Calculations on ordered AgIn0.5Al0.5Se2 [I-4] with HSE06 yield a calculated min. direct gap of 1.61 eV.

With r2SCANh, we obtain for Li4TeO5 [P-1] a calculated min. direct gap of 5.02 eV, a calculated electronic band gap Eg with SOC included of 4.84 eV, a density of 4.33 g/cc and a formation energy with respect to competing phases of -45 meV/atom.

With HSE06, we obtain for ScVO4 [Cmcm] a calculated min. direct gap of 4.64 eV. As measured, ScVO4 (I41/amd) has an optical gap of 3.49 eV (77 K, lowest band of the luminescence excitation spectrum).

With HSE06, we obtain for Ca6PbO8 [Fm-3m] a calculated min. direct gap of 3.56 eV, a calculated electronic band gap Eg with SOC included of 3.46 eV, a density of 4.34 g/cc and a formation energy with respect to competing phases of 14 meV/atom.

With HSE06, we obtain for ordered Ba0.5Sr0.5O [R-3m] a calculated min. direct gap of 3.99 eV.

With r2SCANh, we obtain for AgCd2AlS4 [I-42m] a calculated min. direct gap of 2.51 eV, a calculated electronic band gap Eg with SOC included of 2.45 eV, a density of 4.36 g/cc and a formation energy with respect to competing phases of 0 meV/atom.

With HSE06, we obtain for Ca3AlN3 [P21/c] a calculated min. direct gap of 3.77 eV.

With HSE06, we obtain for CuPS [Pnma] a calculated min. direct gap of 0.68 eV.

With HSE06, we obtain for LaSeBr [P21/c] a calculated min. direct gap of 3.27 eV.

With HSE06, we obtain for AgZn2InSe4 [I-42m] a calculated min. direct gap of 1.49 eV.

Calculations on DySbTe3 [R3m] with HSE06+D3 (remark: 4f levels left out) yield a calculated min. direct gap of 0.93 eV.

Calculations on CaTi2SnO6 [Pmn21] with HSE06 yield a calculated min. direct gap of 2.07 eV.

With HSE06, we obtain for Ba3Sn2 [P43212] a calculated min. direct gap of 0.92 eV and a calculated electronic band gap Eg with SOC included of 0.71 eV.

Calculations on Sr2HfO4 [P42/ncm] with r²SCAN yield a calculated min. direct gap of 4.45 eV.

With HSE06+D3, we obtain for K3Ca(HPO4)(PO4) [Cm] a calculated min. direct gap of 6.98 eV, a density of 2.85 g/cc and a formation energy with respect to competing phases of -24 meV/atom.

With HSE06, we obtain for Cu2CdSiTe2S2 [C2] a calculated min. direct gap of 1.66 eV, a calculated electronic band gap Eg with SOC included of 1.58 eV, a density of 5.18 g/cc and a formation energy with respect to competing phases of 54 meV/atom.